With GGA-PBEsol, we obtain for CuNiZn2 in P4/mmm a formation energy of -0.2 eV/atom. With r2SCAN+rVV10, we obtain for Ge3Bi2S6 in R3m, rhombohedral a formation energy of -0.3 eV/atom. Calculations on CdZnSSe in Cm, monoclinic with r²SCAN yield a formation energy of -0.8 eV/atom. With r²SCAN, we obtain for Ba2AsCl in P4/mmm, tetragonal a formation energy of -1.9 eV/atom. With RPA@r2SCAN, we obtain for Nb5Mn in Cmmm, orthorhombic a formation energy of 0.0 eV/atom. With r²SCAN, we obtain for Au2NaAg5 in Cmmm, orthorhombic a formation energy of -0.1 eV/atom. Calculations on NiCu in Pmma, orthorhombic with HSE yield a formation energy of 0.2 eV/atom. With HSE, we obtain for MnCoNiZn in F-43m, cubic (remark: doubtful) a formation energy of -0.2 eV/atom. Calculations on Al4AsSb3 in I-42m, tetragonal with rSCAN (remark: doubtful: it includes the strain energy of another functional's geometry) yield a formation energy of -0.3 eV/atom. Calculations on Cu2HgCl2Br2 in C2, monoclinic with GGA-PBEsol yield a formation energy of -0.5 eV/atom. With HSE, we obtain for CaPd2Zn2 in I4/mmm a formation energy of -0.6 eV/atom. Calculations on perovskite LaNiO3 in R-3c, rhombohedral with BLYP (remark: doubtful: it includes the strain energy of another functional's geometry) yield a formation energy of -2.3 eV/atom. With HSE, we obtain for WC-type vanadium(III) nitride in P-6m2, hexagonal a formation energy of -1.3 eV/atom. Measurements on VN (Fm-3m) find a formation enthalpy of -217.2 kJ/mol (298 K). With GGA-PBEsol, we obtain for Sr5Mg in R32, rhombohedral a formation energy of 0.0 eV/atom. With PBEsol+D3(BJ), we obtain for Mg5SSe4 in Immm, orthorhombic (remark: doubtful: it includes the strain energy of another functional's geometry) a formation energy of -1.4 eV/atom. Calculations on lithium niobate-type magnesium titanium trioxide with GGA-PBEsol yield a formation energy of -3.0 eV/atom. Measurements on MgTiO3 (R-3) find a formation enthalpy of -1572 kJ/mol (powder, 298 K, quoted from thermochemical tables). With r²SCAN, we obtain for RbTlAu2I4 in I222, orthorhombic a formation energy of -0.8 eV/atom. With SCAN+rVV10, we obtain for CdZnSnSe4 in I-4, tetragonal a formation energy of -0.5 eV/atom. Calculations on CaRhAl in P-62m, hexagonal with HSE yield a formation energy of -0.7 eV/atom. Calculations on scheelite-type scandium orthovanadate with LDA yield a formation energy of -3.2 eV/atom. With r2SCAN+rVV10, we obtain for ScInAlN3 in P3m1 a formation energy of -1.2 eV/atom. Calculations on Nb2In in I4/mmm, tetragonal with HSE yield a formation energy of -0.1 eV/atom. With HSE06+D3(BJ), we obtain for TaMo2S5Se in P3m1, trigonal a formation energy of -1.1 eV/atom. Calculations on Sr4GeS5 in I4, tetragonal with HSE yield a formation energy of -1.9 eV/atom.